Computed values

Within r2SCAN+rVV10, thorium(IV) silicate [P21/c, #14] is found to have a cell volume per atom of 12 Å³/atom. Experiment gives it a volume of 12.38 Å³/atom (diffraction).

Within DFT-r2SCAN, SrSb3O6 [R-3, #148] is found to have a cell volume per atom of 15 Å³/atom.

TiTa2Mo [F-43m, #216] was studied in r2SCAN+rVV10, where its cell volume per atom equals 17 Å³/atom.

Within DFT-r2SCAN, PrPd4Ag [P4/mmm, #123] is found to have a cell volume per atom of 18 Å³/atom.

BaAuO2 [C2/m, #12] was studied in r2SCANh, where its cell volume per atom equals 18 Å³/atom.

NaSn3Te4 [Cmmm, #65] was studied in r2SCAN+rVV10, where its cell volume per atom equals 31 Å³/atom.

PbSb2O6-type CaSb2O6 [P-31m] was studied in DFT-PBEsol, where its cell volume per atom equals 13 Å³/atom. In the lab, it shows a volume of 13.27 Å³/atom (294 K, diffraction).

La3Ni2Ga3 [C2/m, #12] was studied in DFT-r2SCAN, where its cell volume per atom equals 22 Å³/atom.

Within DFT-r2SCAN, Ta5Si3N [P63/mcm, #193] is found to have a cell volume per atom of 14 Å³/atom.

Zr8Sn [I4/mmm] was studied in DFT-r2SCAN, where its cell volume per atom equals 23 Å³/atom.

Within r2SCAN+U+rVV10, CrVO5 [P4/n, #85] is found to have a cell volume per atom of 12 Å³/atom.

Within DFT-r2SCAN, LiYCu2Ge2 [P-3m1, #164] is found to have a cell volume per atom of 16 Å³/atom.

Within r2SCAN+rVV10, Sr2CdBr6 [P21/c] is found to have a cell volume per atom of 30 Å³/atom.

Within DFT-r2SCAN, Tl2CoF5 [P4/mmm] is found to have a cell volume per atom of 18 Å³/atom.

Cs2CdSnTe4 [I-4, #82] was studied in DFT-r2SCAN, where its cell volume per atom equals 44 Å³/atom.

Within r2SCAN+rVV10, Ba2Rh2Sn [Immm, #71] is found to have a cell volume per atom of 26 Å³/atom.

thortveitite-type scandium pyrosilicate was studied in DFT-HSE06, where its cell volume per atom equals 11 Å³/atom. In the lab, Sc2Si2O7 (C2/m) shows a volume of 11.47 Å³/atom (diffraction).

Within DFT-HSE06, LaNb3O9 [P21/m] is found to have a cell volume per atom of 15 Å³/atom.

Ag2HgSnTeSe3 [Cm] was studied in DFT-HSE06, where its cell volume per atom equals 30 Å³/atom.

Ga4GeSb2Se [I-42m] was studied in r2SCANh, where its cell volume per atom equals 26 Å³/atom.

GdCu4Ga [Cmmm, #65] was studied in DFT-r2SCAN, where its cell volume per atom equals 15 Å³/atom.

Within r2SCAN+rVV10, InAsSe [P21/m, #11] is found to have a cell volume per atom of 27 Å³/atom.

Within PBE0, rock-salt calcium monotelluride [Fm-3m, #225] is found to have a cell volume per atom of 32 Å³/atom. Measurements on it find a volume of 31.93 Å³/atom (diffraction).

Within DFT-r2SCAN, HfTi6Sn4 [P-6m2, #187] is found to have a cell volume per atom of 20 Å³/atom.

Within DFT-r2SCAN, Ba3PtO4 [I4/mmm, #139] is found to have a cell volume per atom of 18 Å³/atom.

Within r2SCANh, AgTeO3 [P21/m, #11] is found to have a cell volume per atom of 14 Å³/atom.

dolomite-type SrSn(BO3)2 [R-3] was studied in r2SCANh, where its cell volume per atom equals 12 Å³/atom. Experiment gives SrSn(BO3)2 (R-3) a volume of 11.82 Å³/atom (diffraction).

Within r2SCAN+rVV10, hexagonal dicobalt germanide [P63/mmc, #194] is found to have a cell volume per atom of 11 Å³/atom.

Within DFT-r2SCAN, Dy2HfS5 [Pnma, #62] is found to have a cell volume per atom of 20 Å³/atom.

Within r2SCAN+U+rVV10, NaMn5Br12 [C2/m, #12] is found to have a cell volume per atom of 27 Å³/atom.

lanthanum oxide iodide [P4/nmm, #129] was studied in HSE06+D3, where its cell volume per atom equals 25 Å³/atom. Measurements on LaOI (P4/nmm) find a volume of 26.12 Å³/atom (diffraction).

CoPtF6 [R-3, #148] was studied in DFT-r2SCAN, where its cell volume per atom equals 12 Å³/atom. Experimentally, it has a volume of 12.46 Å³/atom (diffraction).